When KBTiO4 (space group I-4) is calculated with PBEsol, the calculated minimum direct band gap is 4.169 eV.
We ran HSE06 on intermetallic Ru2Ni (space group I4/mmm) and found that its calculated energy gap is 0.00 eV.
We ran HSE06 on Pb2SeTe (space group I-42d) and found that its cell volume per atom is 44.1 Å3/atom.
We ran r2SCAN on the zinc rhodium fluoride ZnRhF6 (space group R-3) (+0.8% biaxial strain in the (0001) plane) and found that its total magnetic moment per atom is 0.12 μB per atom.
When LaPt3Al2 (space group P6/mmm) (+6.75% shear strain between [0001] and [11-20]) is calculated with r²SCAN+SOC, the mean density of states in a window of roughly ±0.2 eV centred on EF is 0.316 states/eV per atom, the strain energy per atom is 18.55 meV atom⁻¹ and the shear component of the stress tensor is 4.836 GPa.
We ran rigid-ion Morse (force field) on the barium strontium calcium oxide BaSr2CaO4 (space group P4/mmm) and found that its cell volume per atom is 17.2 Å3/atom.
We ran HISS on CdFe2SiP (space group I4mm) and found that its calculated energy gap is 0.00 eV.
When the vanadium molybdenum fluoride VMoF6 (space group R-3) is calculated with HSE06, the formation energy from the elements is -2.97 eV atom⁻¹.
We ran HSE06 on the barium silver silicide BaAg2Si2 (space group I4/mmm) (on the lattice of BaAg2Ge2) (remark: without LO-TO splitting) and found that its highest-frequency Γ mode without LO–TO splitting is 347 1/cm.
When the barium tungsten arsenide BaWAs3 (space group C2/m) is calculated with HISS, the calculated energy gap is 0.00 eV.
We ran r2SCAN on AgSbO3 (space group C2/m) (remark: without LO-TO splitting) and found that its highest-frequency Γ mode without LO–TO splitting is 653 1/cm.
We ran PBEsol on Sr2Cd4AlInSi2 (space group C2) (remark: without LO-TO splitting) and found that its highest-frequency Γ mode without LO–TO splitting is 319 1/cm.
We ran HSE06 on LuAsTe (space group P4/nmm) and found that its formation energy from the elements is -1.20 eV atom⁻¹.
When Heusler TiCu2In is calculated with PBEsol (remark: without LO-TO splitting), the highest-frequency Γ mode without LO–TO splitting is 218 1/cm.
We ran LDA on the cadmium nickel tin selenide CdNiSnSe4 (space group I-4) (remark: not the ground state; doubtful: it includes the strain energy of another functional's geometry) and found that its formation energy from the elements is -0.20 eV atom⁻¹.
When α-NaN3 is calculated with AM05, the cell volume per atom is 15.3 Å3/atom.
We ran B3LYP on MnGa2Se4 (space group I-4) and found that its highest spin moment of any atom is 4.522 μB. In experiments on it, the ordered moment is 4.8 μB (for Mn, neutron powder diffraction at 4.2 and 3 K).
We ran vdW-DF2 on V3W5 (space group Im-3m) (remark: without LO-TO splitting) and found that its highest-frequency Γ mode without LO–TO splitting is 274 1/cm.
When the yttrium iridium palladium carbide Y2IrPdC (space group P4/mmm) is calculated with LDA, the cell volume per atom is 18.0 Å3/atom.
When KRbAg2ZrTe4 (space group P2) is calculated with PBEsol, the cell volume per atom is 33.0 Å3/atom.
We ran PBEsol on the zirconium copper arsenide Zr2CuAs4 (space group P-4m2) (-0.75% biaxial strain in the (001) plane) and found that its cell volume per atom is 17.9 Å3/atom.
When Ca2CdTeO6 (space group Fm-3m) is calculated with mBEEF, the formation energy from the elements is -2.03 eV atom⁻¹.
When CsAlSi (space group P63/mmc) is calculated with PET-OMAD-S (machine-learned potential), the polycrystalline shear modulus in the Voigt-Reuss-Hill approximation is 19.65 GPa, the Young's modulus (Voigt–Reuss–Hill average) is 48.27 GPa, the C11 is 85.97 GPa, the C12 is 25.98 GPa, the C13 is 7.04 GPa and the C33 is 39.95 GPa.
We ran optB88-vdW on the rubidium silver gold telluride Rb2AgAuTe2 (space group P-6m2) and found that its wavenumber of the lowest-lying optical phonon at the Brillouin zone centre (negative if imaginary) is 33.83 1/cm.
When fluorite-type SrCl2 (-2.4% uniaxial strain along [110]) is calculated with MACE-MPA-0+D3(BJ) (machine-learned potential) (remark: without LO-TO splitting), the highest-frequency Γ mode without LO–TO splitting is 186 1/cm.
When intermetallic HfPdAgZn (space group F-43m) is calculated with vdW-DF-cx, the cell volume per atom is 16.4 Å3/atom.
We ran HSEsol on the zirconium aluminum gallium nitride Zr6AlGa2N3 (space group C2/m) and found that its mean density of states in a window of roughly ±0.4 eV centred on EF is 0.292 states/eV per atom.
We ran r²SCAN+D3(BJ) on ZrGe2O6 (space group P-31m) and found that its static dielectric constant ε0 is 19.9.
We ran r2SCAN on intermetallic TaRhPt2 (space group P4/mmm) and found that its cell volume per atom is 15.2 Å3/atom.
When ScRhPtIn (space group I-4m2) is calculated with PBEsol, the formation energy from the elements is -0.89 eV atom⁻¹.
We ran PBEsol on HgZn4STe4 (space group R3m) (+0.5% uniaxial strain along [1-100]) (remark: without LO-TO splitting) and found that its highest-frequency Γ mode without LO–TO splitting is 301 1/cm.
We ran r²SCAN+D3(BJ) on Ca2CO4 (space group Pnma) (on the lattice of Ca2SiO4) (remark: without LO-TO splitting) and found that its highest-frequency Γ mode without LO–TO splitting is 986 1/cm.